Task: estimate the r²SCAN+SOC result for LuZnSn2 [P4/nmm, no. 129].
Answer: mean atomic volume 22.2 Å3/atom

Q: What does PBEsol give for Cs2Rb2OAt2 [I4/mmm, no. 139]?
A: The mean atomic volume is 43.5 Å3/atom.

Task: estimate the PBEsol result for CaNb2Pt2 [Fmmm, no. 69].
Answer: mean atomic volume 20.3 Å3/atom

Task: estimate the PET-OMat-S (machine-learned potential) result for CaMgS2 [Cmcm, no. 63].
Answer: mean atomic volume 22.6 Å3/atom

Task: estimate the HSE06 result for cation-ordered orthorhombic zinc titanium nitride.
Answer: mean atomic volume 12.0 Å3/atom

Task: estimate the mBEEF result for TiRu4Si2Ge [Pmmm, no. 47].
Answer: mean atomic volume 12.9 Å3/atom

Q: What does PET-OMat-S (machine-learned potential) give for ErPd2Si2 [I4/mmm, no. 139]?
A: The mean atomic volume is 17.0 Å3/atom.
In the lab, it shows a volume of 16.34 Å³/atom (diffraction).

Q: What does HSE06 give for LiZn2GaSe4 [I-42m, no. 121]?
A: The mean atomic volume is 23.1 Å3/atom.

Task: estimate the PBEsol result for HfNb3C2N2 [Cm].
Answer: mean atomic volume 11.0 Å3/atom

Task: estimate the PBEsol result for SrRu2O6 [P-31m, no. 162].
Answer: mean atomic volume 13.4 Å3/atom

Task: estimate the MACE-MPA-0 (machine-learned potential) result for Ca2ZrSnP2N2 [P2/m, no. 10].
Answer: mean atomic volume 18.1 Å3/atom

Q: What does PBEsol give for RbKCdSi [Amm2, no. 38]?
A: The mean atomic volume is 33.8 Å3/atom.

Task: estimate the r²SCAN result for ordered K0.5Na1.5O [Imma, no. 74].
Answer: mean atomic volume 18.3 Å3/atom

Task: estimate the PBEsol result for Ba2Mg2AlGa [Imma, no. 74].
Answer: mean atomic volume 30.3 Å3/atom

Q: What does PBEsol give for VFeMo6B8 [Cm]?
A: The mean atomic volume is 9.8 Å3/atom.

Task: estimate the vdW-DF2 result for VMo2 [Cmcm, no. 63].
Answer: mean atomic volume 15.8 Å3/atom

Q: What does MACE-MPA-0 (machine-learned potential) give for Sc2Cu2Zn [P4/mbm, no. 127]?
A: The mean atomic volume is 17.3 Å3/atom.

Q: What does SevenNet-0 (machine-learned potential) give for Ba2SrTi2O7 [Cmmm, no. 65]?
A: The mean atomic volume is 14.2 Å3/atom.

Q: What does LDA give for CdCl2-type CoCl2 [R-3m]?
A: The mean atomic volume is 18.3 Å3/atom.
In experiments on CoCl2 (R-3m), the volume is 21.09 Å³/atom (diffraction).

Q: What does PBEsol give for Nb2TiVS8 [Cmmm, no. 65]?
A: The mean atomic volume is 18.8 Å3/atom.

Task: estimate the PBEsol result for Pb2SnSTe2 [Cm, no. 8].
Answer: mean atomic volume 29.8 Å3/atom

Q: What does r²SCAN+D3(BJ) give for 1T-hafnium diselenide?
A: The mean atomic volume is 25.1 Å3/atom.

Q: What does PBEsol give for UCuSb2 [P4/nmm, no. 129]?
A: The mean atomic volume is 21.4 Å3/atom.

Task: estimate the PET-MAD-S 1.6 (machine-learned potential) result for CuI2Br [P2_1/m, no. 11].
Answer: mean atomic volume 32.1 Å3/atom